| Crystal | Space group | Case | Method | Remark | Result | lab value |
|---|---|---|---|---|---|---|
| Ca₂PtZn | Amm2, orthorhombic | (010) face, t_film = 6.3 Å | DFT (PBE) | - | average nearest-neighbor distance ⟨d_NN⟩ 2.756 Å; film thickness (nucleus to nucleus) 4.857 Å; smallest interatomic separation 2.540 Å | - |
| MgAg₃ | I4/mmm, tetragonal | (100) face, t_film = 6.1 Å | DFT (PBE) | doubtful | DOS near E_F (about ±0.2 eV) 0.314 states/eV per atom | - |
| ZrCuSi₂ | P4/nmm, tetragonal | - | DFT (PBEsol) | - | DOS near E_F (about ±0.2 eV) 0.397 states/eV per atom | - |
| CoAl₃ | R3̄m, rhombohedral | (112̄0) face, t_film = 8.4 Å | DFT (PBEsol) | - | average nearest-neighbor distance ⟨d_NN⟩ 2.464 Å; film thickness (nucleus to nucleus) 7.005 Å; smallest interatomic separation 2.302 Å | - |
| InGaSe2 | R3m | sheet, 2 layers | rVV10 | doubtful | CBM depth below vacuum 4.83 eV | - |
| AlB2-type yttrium diboride | P6/mmm, hexagonal | - | r²SCAN+rVV10 | doubtful: it includes the strain energy of another functional's geometry | ΔH_f -0.66 eV atom⁻¹ | - |
| divanadium hydride | I4₁/amd, tetragonal | - | DFT (PBEsol) | - | a 5.811 Å; c lattice constant 6.619 Å | a = 6.035 Å (β1, tetragonal, neutron diffraction) |
| Mn4Co2CuAuAl8 | Fmmm | - | DFT (PBEsol) | - | DOS near E_F (about ±0.4 eV) 0.545 states/eV per atom; spin polarization near the Fermi level -25.20 %; largest local magnetic moment (spin contribution) 2.179 μB; excess enthalpy over a mechanical mixture of Pmmm Mn₂CoAuAl₄ and Pmmm Mn₂CoCuAl₄ -1.696 meV atom⁻¹ | - |
| TiMoSi | Ima2 | Ta substituting for Mo, 25% Ta | PBE+rVV10L | - | DOS near E_F (about ±0.4 eV) 0.731 states/eV per atom | - |
| barium carbonate | Pnma, orthorhombic | - | PBE+D3(BJ) | - | volume 15.8 Å^3/atom | volume 15.19 Å³/atom (diffraction) |
| NbWMo2S8 | Pmm2 | - | PBE+D3(BJ) | - | a 3.191 Å; cell parameter along the b axis 11.93 Å; c lattice constant 5.532 Å | - |
| Sr₂ZrTiO₆ | Fm3̄m, cubic | - | DFT (PBEsol) | doubtful: it includes the strain energy of another functional's geometry | excess enthalpy over a mechanical mixture of Pm3̄m SrTiO₃ and Pm3̄m SrZrO₃ 0.732 meV atom⁻¹ | - |